1. rhombohedral ordered Mg1.5Zn0.5SiO4 [No. 166]: PBEsol+D3(BJ) volume 9 Å³ per atom
2. trigonal HfO9Pb3Ti2 [No. 164], -2% (10-10) biaxial strain: MACE-MPA-0 (machine-learned potential) volume 13 Å³ per atom
3. tetragonal BaTiO3 [P4mm], +0.5% uniaxial strain along [001]: vdW-DF-cx volume 13 Å³ per atom [expt.: unstrained BaTiO3 (P4mm): volume 12.85 Å³/atom (diffraction)]
4. monoclinic AsAu2O8P [No. 5]: GGA-PBE volume 16 Å³ per atom
5. low kalsilite (AlKO4Si), -1% (11-20) biaxial strain: GGA-PBEsol volume 14 Å³ per atom [expt.: unstrained AlKO4Si (P63): volume 14.32 Å³/atom (diffraction)]
6. MgPbGe2N4 [Cm], at 7.5 GPa: GGA-PBE volume 13 Å³ per atom
7. Pb2SnSe3 [P-3m1], at 2 GPa: GGA-PBE volume 28 Å³ per atom
8. alpha-wolfram: GGA-PBEsol volume 16 Å³ per atom [expt.: volume 15.85 Å³/atom (298 K, diffraction)]
9. SrSnO3 [R-3], -3% uniaxial strain along [0001]: rigid-ion Morse (force field) volume 15 Å³ per atom [expt.: unstrained SrSnO3 (Pnma): volume 13.07 Å³/atom (diffraction)]
10. monoclinic BKSe2 [No. 8], pressure: 5 GPa: PET-OMat-S (machine-learned potential) volume 22 Å³ per atom
11. rhombohedral trizinc tellurate [No. 146]: SevenNet-l3i5 (machine-learned potential) volume 11 Å³ per atom [expt.: Zn3TeO6 (C2/c): volume 11.32 Å³/atom (293 K, diffraction)]
12. rhombohedral ordered In0.6Al0.4As [No. 160], +2% (0001) biaxial strain: GGA-PBEsol volume 27 Å³ per atom
13. orthorhombic GeNbSiW [No. 25]: GGA-PBEsol volume 16 Å³ per atom
14. monoclinic IrSi2Ti [No. 11], +1% (001) biaxial strain: GGA-PBEsol volume 14 Å³ per atom
15. orthorhombic Ag3Cd [No. 58], +0.5% (100) biaxial strain: PET-OMat-S (machine-learned potential) volume 19 Å³ per atom
16. cubic HfO6RuSn2 [No. 225]: GGA-PBE volume 13 Å³ per atom
17. trigonal AlCo3 [No. 164], -2% [11-20] uniaxial strain: EAM (force field) volume 12 Å³ per atom
18. tetragonal H6Pb2Zn [No. 139]: r2SCAN meta-GGA volume 12 Å³ per atom
19. orthorhombic HfN4Nb3 [No. 44], +3% (100) biaxial strain: PET-OMat-S (machine-learned potential) volume 12 Å³ per atom
20. D019 yttrium trialuminide, -2.4% (0001) biaxial strain: r2SCAN meta-GGA volume 19 Å³ per atom
21. trigonal CV2 [No. 164]: GFN1-xTB (tight binding) volume 11 Å³ per atom [expt.: CV2 (Pbcn): volume 10.99 Å³/atom (diffraction)]
22. rhombohedral AlInNSb [No. 160]: PET-MAD-S 1.6 (machine-learned potential) volume 22 Å³ per atom
23. monoclinic HfMg4O8Si [No. 12], -1% [010] uniaxial strain: SCAN volume 10 Å³ per atom
24. zinc-blende Si0.5Ge0.5 [No. 216], +0.8% (001) biaxial strain: GFN1-xTB (tight binding) volume 23 Å³ per atom
25. In2AlP2Sb [I4mm]: GGA-PBE volume 24 Å³ per atom
26. wolframite-type scandium orthotantalate, -1.5% [001] uniaxial strain: GGA-PBE volume 12 Å³ per atom
27. matlockite-type SrFBr [P4/nmm], -1% uniaxial strain along [110]: r2SCAN meta-GGA volume 22 Å³ per atom
28. hexagonal scandium monoarsenide [No. 194], starting prototype: wurtzite: r2SCAN meta-GGA volume 25 Å³ per atom [expt.: ScAs (Fm-3m): volume 20.39 Å³/atom (diffraction)]
29. hexagonal IMoP [No. 187]: rev-vdW-DF2 volume 21 Å³ per atom
30. monoclinic Nb2O10TaV [No. 6], -1.5% [100] uniaxial strain: r2SCAN+D3(BJ) volume 12 Å³ per atom
31. tetragonal ordered Sr0.5Ca0.5HfO3 [No. 123]: GGA-PBEsol volume 14 Å³ per atom
32. tetragonal Au3Ba2LaO6 [No. 123]: GGA-PBEsol volume 18 Å³ per atom